| Compound | Symmetry | System | observed | Functional | Remark | Result |
|---|---|---|---|---|---|---|
| W2MoVTe8 | P3m1, trigonal | - | - | SCAN+rVV10 | - | maximum site-projected spin moment 1.271 μB |
| CuTa2O6 | P-1 | (100) surface, 7.3 Å film | - | DFT (r2SCAN) | not the ground state | maximum site-projected spin moment 0.692 μB |
| BaSr2Fe2O6 | I4/mmm | (101) surface, 11.3 Å film | - | HISS | not the ground state | maximum site-projected spin moment 4.066 μB |
| Ce2O2S | P-3m1 | (11-20) surface, 3.9 Å film | - | MS0 | - | maximum site-projected spin moment 0.881 μB |
| La2NiTiO6 | P21/c | (010) surface, 11.1 Å film | - | r²SCAN+rVV10 | - | maximum site-projected spin moment 1.655 μB |
| CaCuPtO4 | Imma, orthorhombic | - | - | PBEsol+SOC | - | maximum site-projected spin moment 0.541 μB; maximum absolute local orbital moment 0.028 μB |
| MnSn4Te5 | I4, tetragonal | (110) surface plane, 6.9-Å-thick slab | - | DFT (r2SCAN) | not the ground state | maximum site-projected spin moment 4.528 μB |
| LiMnF4 | P2_1/c, monoclinic | (010) surface plane, 9.3-Å-thick slab | - | LDA+U | - | maximum site-projected spin moment 3.746 μB |
| NiSb15Te12 | Cm, monoclinic | - | - | LDA+U | doubtful | maximum site-projected spin moment 0.203 μB |
| NpSeO5 | P21/m | sheet, 1 layer | - | HSE06+D3(BJ) | - | maximum site-projected spin moment 0.817 μB |
| ferric arsenate (FeAsO4) | Pmn2_1, orthorhombic | (100) surface plane, 8.7-Å-thick slab | - | DFT (r2SCAN) | not the ground state | maximum site-projected spin moment 4.155 μB |
| Ba5Ta4O15 | P-3m1, trigonal | Gd incorporated on the Ba sublattice (Gd_Ba) (site 1 of 3), 1 out of 5 | - | hybrid DFT (HSE06) | doubtful | maximum site-projected spin moment 6.981 μB |
| Ca2MnI6 | R-3, rhombohedral | - | - | BEEF-vdW | - | maximum site-projected spin moment 4.402 μB |
| CuV2O6 | P-1 | - | ordered moment = 0.7 μB (triclinic, for Cu, 0 K, powder neutron diffraction with NMR extrapolation) | DFT (r2SCAN) | - | maximum site-projected spin moment 0.646 μB |
| Cs2NpBr6 | Fm-3m, cubic | - | - | DFT (r2SCAN) | - | maximum site-projected spin moment 3.153 μB |
| BaMgBiH | P3m1, trigonal | neutral Bi monovacancy (V_Bi), 32-atom host supercell | - | DFT (r2SCAN) | - | maximum site-projected spin moment 0.023 μB |